DFT results

Compound & Symmetry & Case & Theory & Remark & Computed band gap [eV] & experiment \\
\hline
ordered Si₀.₅Ge₀.₅(11-20) surface & No. 166 & film thickness: 3.9 Å, termination: H & HSE06@PBE & - & 2.82 & Si0.5Ge0.5 (alloy, amorphous): optical gap 1.43 eV (film, hydrogenated a-Si,Ge:H, about 50 at.% Ge, magnetron sputtered, Tauc plot) \\
scheelite ZrGeO₄(001) surface & - & 5.3 Å thick film & PBE0@PBE & - & 6.07 & - \\
GaAlAsBi(11-20) surface & No. 160 & 6.5 Å thick film & DFT-LDA & - & 0.00 & - \\
Sc₅N₄P(001) surface & No. 87 & 9.5 Å thick film & DFT-LDA & - & 0.00 & - \\
InScO₃(11-20) surface & No. 161 & 8.2 Å thick film & DFT-LDA & - & 1.88 & - \\
FeCoB₂(010) surface & No. 26 & 3.9 Å thick film & PW91 & - & 0.00 & - \\
ordered Sc₀.₅In₀.₅N & No. 123 & - & DFT (PBEsol) & - & 0.56 & - \\
Na₂Bi₂Se₃S & No. 44 & - & PBEsol+D3(BJ) & doubtful: the k-points may have missed a band edge, or a crossing of bands & 0.49 & - \\
HfSbCl & P3m1 & sheet, 2 layers & PBE+D3(BJ) & - & 0.00 & - \\
Al₂Cd(100) surface & No. 139 & 10.6 Å thick film & PW91 & - & 0.00 & - \\
CdI2-type GeI₂ & No. 164 & - & HSE06@PBE & - & 2.59 & band gap 2.59 eV (optical measurement) \\
NaAgH₂F₄ & No. 12 & - & HSEsol & - & 4.44 & - \\
InAlN2 & Pmn21 & (100) surface, 8.2 Å film & HSE06@PBE & - & 2.27 & Al0.5In0.5N (alloy, wurtzite, P63mc): optical gap 2.56 eV (film, sputtered on sapphire, degenerate n-type 10^20-10^21 cm-3, Burstein-Moss shifted) \\
Ta6Mo & C2/m & (001) surface, 14.5 Å film & RPBE & - & 0.00 & - \\
wurtzite CdO(10-10) surface & - & 6.3 Å thick film & r2SCAN meta-GGA & - & 0.91 & CdO (Fm-3m): optical gap 2.3 eV (undoped) \\
WGe₂(100) surface & No. 139 & 8.3 Å thick film & rVV10 & - & 0.00 & - \\
FeSb2 & - & (010) film, about 13 Å thick, with As for the outermost Sb & DFT (PBE) & - & 0.00 & - \\
Zr₂AlN₃(001) surface & No. 139 & 6.7 Å thick film & r2SCAN meta-GGA & - & 0.00 & - \\
In3Al3As2Sb4 & Cm & - & DFT (PBE) & - & 0.00 & - \\
In₆AsP₂Sb₃ & No. 157 & - & WC & - & 0.00 & - \\
Li2NbBiO6 & R-3 & (11-20) surface, 5.2 Å film & HSE06@PBE & - & 2.66 & - \\
Hg₂AsI & No. 160 & - & r2SCAN meta-GGA & - & 0.00 & - \\
wolframite InTaO4 & P2/c & - & HSE03 & - & 5.07 & - \\
Al₆C₃SeS₂ & No. 157 & - & HSEsol & - & 2.47 & - \\
BN & No. 42 & free-standing 2D crystal, 5 layers thick & HSE06@PBE & - & 5.66 & BN (hexagonal, trilayer, P63/mmc): band gap 6.2 eV (few layers, doped, 3 layers, 4.7 K, scanning tunnelling spectroscopy) \\
TaMoGe₂Si₂ & - & (100)-oriented film, thickness ≈ 8 Å, indices referred to the ordered cell, Pd substituted for the outermost Ge & DFT (PBEsol) & - & 0.00 & - \\
ordered Ba₀.₅Ca₀.₅(110) surface & No. 221 & 13.1 Å thick film & DFT (PBEsol) & - & 0.00 & - \\
TiWRh₂(110) surface & No. 123 & 3.9 Å thick film & r2SCAN meta-GGA & - & 0.00 & - \\
hexagonal WSi₂(0001) surface & No. 180 & 6.6 Å thick film & RPBE & - & 0.00 & WSi2 (hexagonal, P6222): band gap 0.4 eV (film, resistivity vs temperature) \\
ZnSn3O4 & I4mm & - & B3LYP & - & 2.51 & - \\
LaYAl₂O₆ & No. 155 & - & r2SCAN meta-GGA & - & 5.28 & - \\
AuAg & P-6m2 & (11-20) surface, 8.6 Å film & DFT (PBE) & - & 0.00 & - \\